Computed values

DFT-PBEsol predicts that tetragonal WSi2 in I4/mmm ((001) biaxial strain, ε∥ = -3.6%) has an average DOS within approximately ±0.4 eV of the Fermi level of 0.158 states/eV per atom.
DFT-PBE predicts that the (110) surface of B2 AlPt in Pm-3m (6.5 Å film) has a work function of 4.64 eV.
SCAN gives a (110) thin film of cadmium oxide CdO (film thickness ~14 Å) an ionization potential (IP) of 5.92 eV.
DFT-PBEsol predicts that Lu2Pd2Pb in P4/mbm has a volume per atom of 20.8 Å^3/atom. Experiment gives it a volume of 21.07 Å³/atom (diffraction).
DFT-PBEsol predicts that monoclinic AgSbS3 in C2/m has a volume per atom of 23.8 Å^3/atom.
DFT-PBE predicts that a neutral V_N center (6-fold site) in tetragonal Ba2Zr2N3F3 in P-4m2 (pure-element reservoirs, 30-atom supercell) has an energy of formation of 4.30 eV.
SevenNet-0 (machine-learned potential) predicts that the (110) surface plane of orthorhombic IrCo3 intermetallic in Cmc21 (4.4 Å slab) (remark: doubtful) has a specific surface energy of 2.19 J/m².
DFT (LDA) gives orthorhombic Co2CuAg intermetallic in Pmm2 a total magnetic moment per atom of 0.79 Bohr magnetons per atom.
PET-OMat-S (machine-learned potential) predicts that a neutral In_i center in ZB InP (32-atom supercell, P-rich conditions) has an energy of formation of 3.32 eV.
PET-OMAD-S (machine-learned potential) gives rhombohedral indium gallium aluminum arsenide InGa2Al2As5 in R3m an elastic Debye temperature θD of 301.9 K.
DFT-PBE predicts that the (100) surface plane of tetragonal iron nickel boride FeNiB2 in I-4m2 (4.4 Å slab) has an avg. NN distance rNN of 1.920 Å, an extent of the slab's atomic coordinates along the surface normal of 3.017 Å and a minimum atomic pair distance r_min of 1.721 Å.
HSE06@PBE gives the (11-20) surface plane of trigonal Si3Ge2Sn in P3m1 (6.0 Å thick hydrogen-passivated film) an ionization potential (IP) of 5.09 eV.
TPSS predicts that a neutral Ir-on-W antisite in WIrO4 in Cmmm (24-atom cell, from the pure elements) (remark: doubtful: it includes the strain energy of another functional's geometry) has an energy of formation of 3.36 eV.
DFT (r2SCAN) gives the (11-20) surface plane of hexagonal Ca3S2Se in P-6m2 (6.0 Å slab) a specific surface energy of 0.91 J/m².
DFT-PBE gives the (111) surface plane of Ge-I (6.6 Å thick hydrogen-passivated film) an ionization potential (IP) of 4.68 eV.
DFT (r2SCAN) gives the (10-10) surface plane of hexagonal tungsten aluminum nitride W2AlN in P63/mmc (7.4 Å slab) a work function of 4.18 eV.
r2SCAN+rVV10 gives a Bi_Te center in trigonal ZrPtSe3Te in P3m1 (1-in-4 replacement) an average DOS within approximately ±0.4 eV of the Fermi level of 0.342 states/eV per atom.
DFT (LDA) predicts that a sheet of CdCl2 in R-3m (5 layers) has an ionization potential (IP) of 8.07 eV.
SCAN gives a neutral V_N center (site 1 of 8) in monoclinic SnGe2Si3N8 in Pm (supercell of 28 atoms) a M_tot per cell of 1 μB and a maximum local spin moment of 0.232 μB.
DFT (LDA) gives a neutral P vacancy (next to 3 Al and 1 Ga) in GaAl6BP8 in P-42m (32-atom cell) a theoretical HOMO-LUMO energy gap ΔEHL of 0.000 eV.
SCAN gives trigonal Sc2InY3Al6N12 in P31m a hole conductivity effective mass (directional harmonic mean) of 1.123 mₑ.
DFT-PBE predicts that hexagonal PtPb (remark: doubtful: it includes the strain energy of another functional's geometry) has a formation energy of -0.09 eV per atom. Experiment gives it a formation enthalpy of -69.39 kJ/mol (high-temperature direct synthesis calorimetry).
DFT-PBEsol predicts that monoclinic Si2GeN4 in P21/m has a formation energy of -0.86 eV per atom.
PBE+D3(BJ) gives a neutral Se_S center (site 3 of 3) in trigonal WMoS3Se in P3m1 (supercell of 24 atoms) a theoretical largest Eg near the Fermi energy of 0.736 eV and a theoretical HOMO-LUMO energy gap ΔEHL of 0.736 eV.
WC gives a Zr_Lu center in CsCl-type LuAu (12.5% Zr-doped) an average DOS within approximately ±0.4 eV of the Fermi level of 0.699 states/eV per atom.
DFT-PBEsol predicts that cubic ordered CuI0.25Br0.75 in P-43m has a lattice parameter a of 5.706 Å.
r2SCAN+rVV10 predicts that a Bi_Pt center in trigonal tin platinum selenide SnPtSe4 in P-3m1 (1-in-4 replacement) has an average DOS within approximately ±0.4 eV of the Fermi level of 0.249 states/eV per atom.
PW91 gives a Ni_Cu center in orthorhombic W2CuAl5 intermetallic in Cmmm (doped at 1 in 4, biaxially strained by +1.6% in the (110) plane) an average DOS within approximately ±0.4 eV of the Fermi level of 0.291 states/eV per atom.
rSCAN predicts that a sheet of 1T-TiSe2 in P-3m1 (4 layers) has a work function of 5.55 eV.
DFT-PBEsol gives orthorhombic K2Na2AsCl in Pmn21 a formation energy of -0.82 eV per atom.
DFT-PBE gives tetragonal titanium oxide TiO2 in P42/nmc an elastic stiffness constant C11 of 190.3 GPa, an elastic stiffness constant C12 of 365.7 GPa, an elastic stiffness constant C13 of 54.99 GPa, an elastic stiffness constant C33 of 110.1 GPa and an elastic stiffness constant C44 of -135.4 GPa.
DFT-PBE gives the (010) surface plane of monoclinic ordered Sc0.75In0.25N in C2/m (6.5 Å slab) an avg. NN distance rNN of 2.089 Å, an extent of the slab's atomic coordinates along the surface normal of 4.827 Å and a minimum atomic pair distance r_min of 2.040 Å.